LC-ωPBE run on monoclinic Y2C3N6 (No. 12), under biaxial strain of -1.2% in the (001) plane finished: cell volume per atom = 12.4 Å3/atom
PBEsol run on hexagonal lead monotelluride (PbTe) (No. 194) finished: cell volume per atom = 33.9 Å3/atom; vs experiment: PbTe (Fm-3m): volume 33.61 Å³/atom (298 K, diffraction)
r²SCAN+D3(BJ) run on monoclinic In2Ga2STeSe2 (No. 6) finished: cell volume per atom = 28.0 Å3/atom
PBEsol run on orthorhombic BaHN (No. 63) finished: cell volume per atom = 17.6 Å3/atom